When Ba2CuF6 (space group Cmce) is calculated with r²SCAN, the volume is 15.2 Å³ per atom. In the lab, Ba2CuF6 (Cmce) shows a volume of 15.09 Å³/atom (diffraction).
When La3CuSe6 (space group P21/m) is calculated with r2SCAN+SOC, the r2SCAN gap with the coupling is 1.12 eV.
We ran r2SCAN+rVV10 on Cs4CuAuP2 (space group C2/m) and found that its mean Bader basin volume (Cs) is 35.7 Å³, its mean Bader basin volume (Cu) is 21.6 Å³, its mean Bader basin volume (Au) is 30.6 Å³ and its mean Bader basin volume (P) is 33.1 Å³.
When Cu2SeCl2 (space group C2/c) is calculated with r²SCAN, the permittivity at 633 nm (ε1) is -0.52 and the permittivity at 633 nm (ε2) is 5.4.
When AgFe(SeO4)2 (space group C2/m) is calculated with r2SCAN+U, the electron effective mass is 9.50 electron masses.
We ran r2SCAN+rVV10 on C6H16F4N2Si (space group P21) and found that its nearest neighbours (H–C) is 1.08 Å, its nearest neighbours (N–C) is 1.48 Å and its nearest neighbours (Si–F) is 1.65 Å.
When C7H14ClNS2Sn (space group P-1) is calculated with r2SCAN+rVV10 shifted to the HSE06 gap, the onset of direct absorption at 1 per μm is 4.64 eV, the theoretical onset above band gap is 0.09 eV, the onset of direct absorption at 10 per μm is 4.69 eV, the direct absorption at 589 nm is 0.00 per μm and the efficiency of an ideal solar cell 0.5 μm thick by direct absorption is 0.0 %.
When Li3FeCuH6 (space group R-3m) is calculated with r²SCAN, the hole mass (along c) is 2.2 m_e.